Simulation summary

| formula | symmetry | case | method | remark | result | measured |
|---|---|---|---|---|---|---|
| AgCu3O2 | R-3m | at 16 GPa | vdW-DF-cx | - | mean atomic volume 12.3 Å^3/atom | - |
| Hf2Si2SeS | P4mm, no. 99 | - | DFT (PBE) | doubtful | elastic stiffness constant C44 88.28 GPa; Poisson's ratio from the Hill-averaged bulk and shear moduli 0.223; longitudinal sound speed in the polycrystalline material 5.074 km/s; isotropic aggregate VS 3.031 km/s; elastic-constant Debye temperature TD 383.7 K | - |
| Hg3CdMgS5 | Imm2, no. 44 | - | DFT (PBEsol) | - | hole effective mass (harmonic mean over directions) 0.151 m0; Hill-averaged shear modulus GH 16.52 GPa; isotropic Young's modulus in the Voigt–Reuss–Hill (VRH) scheme 45.36 GPa; Poisson's ratio from the Hill-averaged bulk and shear moduli 0.373; longitudinal sound speed in the polycrystalline material 3.670 km/s | - |
| ZnSiN2 (zinc silicon nitride) | P3m1, no. 156 | - | DFT (PBE) | - | incompressibility 168 GPa | - |
| Ba2SnPbO6 | P4/mmm | -3% biaxial strain in the (100) plane, other dimensions held | DFT (PBE) | doubtful | N(E) within ~0.2 eV of EF 0.010 states/eV per atom | - |
| SnWS3Se | P3m1 | - | r2SCAN+D3(BJ) | - | lattice parameter a 3.403 Å; cell parameter along the c axis 12.41 Å; density ρ 6.375 g cm⁻³; average nearest-neighbor distance 2.518 Å; shortest Sn–neighbor distance in the first coordination shell 2.544 Å; distance from tin to the furthest atom in its first coordination sphere 2.550 Å | - |
| YGaN2 | R3m, no. 160 | - | GW (G0W0 from PBE) | - | calculated band gap 1.85 eV | - |
| PdZrSi4 | Amm2, no. 38 | - | PET-OMat-S (machine-learned potential) | - | E_f -0.27 eV/atom | - |
| Cr2SbTe | P-6m2, no. 187 | -1.2% biaxial strain in the (0001) plane | DFT (r2SCAN) | - | lattice strain Δd/d0 of the (0001) planes 1.152 % | - |
| BaSnZr2O6 | Pmm2 | +0.5% biaxial strain in the (001) plane | DFT (PBEsol) | doubtful | hole effective mass (harmonic mean over directions) 2.226 m0 | - |
| zinc-blende SnC | F-43m | +1.6% uniaxial strain along [110] | PBEsol+D3(BJ) | - | E_strain 2.632 meV per atom; uniaxial stress (+ tensile, − compressive) 3.576 GPa | - |
| Pd3CoSi4 | Pm, no. 6 | -1.2% biaxial strain in the (001) plane | DFT (PBEsol) | - | mean atomic volume 13.5 Å^3/atom | - |
| ZnCu2Ni | P4/mmm, no. 123 | - | revPBE | - | N(E) within ~0.2 eV of EF 0.289 states/eV per atom; average Fermi velocity 6.228 10⁵ m/s | - |
| YAlO3 (yttrium orthoaluminate) | R32, no. 155 | +2.4% uniaxial strain along [1-100], other dimensions held | DFT (r2SCAN) | without LO-TO splitting | ω_max(Γ) 696 1/cm | - |
| Nd2O3 | P-3m1 | - | DFT (PBEsol) | - | lattice parameter a 3.754 Å; cell parameter along the c axis 5.959 Å; density ρ 7.682 g cm⁻³; average nearest-neighbor distance 2.335 Å | a = 3.831, c = 5.991 Å (hexagonal La2O3 type, 299 K), density = 7.28 g/cm³ (hexagonal) |
| NbTiSr2O6 | P4/mmm, no. 123 | -3% biaxial strain in the (001) plane | RPBE | - | E_strain 28.92 meV per atom; direction-averaged in-plane stress σip (positive for tension) -12.64 GPa | - |
| Mg2AsCl | R3m, no. 160 | at 2 GPa | PET-OMAD-S (machine-learned potential) | - | mean atomic volume 23.8 Å^3/atom | - |
| TiSc2SrO6 | P4/mmm, no. 123 | - | DFT (PBEsol) | - | calculated minimum direct band gap 0.256 eV | - |
| Sn3Si | P3m1, no. 156 | - | TPSS | - | E_f 0.14 eV/atom | - |
| ZrHfGe2O8 | P2, no. 3 | - | HSE06@PBE | - | calculated minimum direct band gap 5.514 eV | - |
| TiWS2Te2 | P3m1, no. 156 | - | PBE+D3(BJ) | - | E_f -0.70 eV/atom | - |
| rock salt cesium fluoride | - | - | PBE+D3 | - | mean atomic volume 28.6 Å^3/atom | volume = 27.11 Å³/atom (diffraction) |
| hexagonal CsMgCl3 | P63/mmc | +0.5% biaxial strain in the (0001) plane | PBE0@PBE | - | calculated minimum direct band gap 7.178 eV | unstrained CsMgCl3 (P63/mmc): band gap = 8.5 eV |
| Eu2AgCuAs2 | P-6m2 | - | SCAN | doubtful | N(E) within ~0.2 eV of EF 0.545 states/eV per atom; spin polarization near EF 99.58 % | - |
| WSTe | P-6m2, no. 187 | +1.2% uniaxial strain along [11-20] | MACE-MPA-0+D3(BJ) (machine-learned potential) | - | mean atomic volume 21.2 Å^3/atom | - |
| KCuCl3 (potassium copper trichloride) | Pm-3m, no. 221 | on the lattice of KCdCl3 | WC | - | N(E) within ~0.2 eV of EF 0.471 states/eV per atom; max. atomic spin moment ms 0.000 Bohr magnetons | - |
| ScBN2 | P3m1, no. 156 | - | rev-vdW-DF2 | - | me* 1.01 m0 | - |
| SrCuCrF6 | P-31c | - | PBE+U | - | max. atomic spin moment ms 2.960 Bohr magnetons | - |
| GeSnI4 | - | two-dimensional structure, -1.5% biaxial strain in its plane | PBEsol+D3 | - | E_vac − E_VBM 5.62 eV | - |
| Bi4TeSe3 | R-3m, no. 166 | -1% biaxial strain in the (0001) plane | GFN1-xTB (tight binding) | - | E_strain 2.003 meV per atom; direction-averaged in-plane stress σip (positive for tension) -1.083 GPa | - |
| BaSO4 | Cmcm | - | SevenNet-0 (machine-learned potential) | - | softest optical mode frequency at q = 0 (negative if unstable) 27.88 1/cm | - |
| Pb3SeO6 | Cmcm, no. 63 | at 1.5 GPa | r2SCAN+rVV10 | doubtful | hole effective mass (harmonic mean over directions) 2.766 m0 | - |